Simulation summary

DFT-LDA gives In4AlAs3Sb2 in Imm2 a volume of 28.9 Å³ per atom.

vdW-DF-C09 predicts that monoclinic bismuth sulfoiodide in P2₁/m, no. 11 has a volume of 33.2 Å³ per atom. As measured, BiSI (Pnma) has a volume of 29.62 Å³/atom (diffraction).

GGA-PBEsol gives Hf2AlC MAX phase in P63/mmc a volume of 16.3 Å³ per atom.

r²SCAN+rVV10 gives orthorhombic Nb₂CN in Amm2, no. 38 a volume of 11.8 Å³ per atom.

optB88-vdW gives tetragonal ordered TiRhAs₀.₅P₀.₅ in P4̄m2, no. 115 a volume of 16.6 Å³ per atom.

SevenNet-0 (machine-learned potential) gives cubic Ru-Al compound RuAl₃ in Pm3̄n, no. 223 a volume of 14.6 Å³ per atom.

HSE06 hybrid DFT predicts that tetragonal zirconium titanium arsenide (ZrTiAs) in I4/mmm, no. 139 (at 5 GPa) has a volume of 16.9 Å³ per atom.

GGA-PBEsol predicts that tetragonal MnAuCuGeSe₄ in I4̄, no. 82 has a volume of 22.9 Å³ per atom.

r²SCAN-L gives tetragonal beryllium copper tin sulfide (BeCu₂SnS₄) in I4̄, no. 82 a volume of 18.4 Å³ per atom.

HSE06 hybrid DFT gives cubic tantalum nitride in Pm3̄m, no. 221 a volume of 12.5 Å³ per atom. As measured, TaN (P6/mmm) has a volume of 11.31 Å³/atom (diffraction).

rVV10 gives uzonite (tetraarsenic pentasulfide) (at 1 GPa) a volume of 24.3 Å³ per atom. In experiments on As4S5 (P21/m) at ambient pressure, the volume is 25.17 Å³/atom (diffraction).

GGA-PBEsol predicts that tetragonal zirconium vanadium silicide (Zr₂VSi₂) in P4/mbm, no. 127 has a volume of 16.6 Å³ per atom.

r2SCAN meta-GGA gives Fe3Al in Fm-3m (+1.2% biaxial strain in the (111) plane) a volume of 12.3 Å³ per atom.

r2SCAN meta-GGA gives tetragonal iridium oxide in P4₂/mnm, no. 136 (-3% uniaxial strain along [001]) a volume of 10.5 Å³ per atom. When unstrained IrO2 (P42/mnm) is measured, the volume is 10.68 Å³/atom (diffraction).

GGA-PBEsol predicts that Cu2CdGeS2Se2 in Fmm2 has a volume of 20.9 Å³ per atom.

BEEF-vdW predicts that tetragonal Pt-Au compound Pt₅Au in P4/mmm, no. 123 (-1.2% biaxial strain in the (001) plane) has a volume of 16.3 Å³ per atom.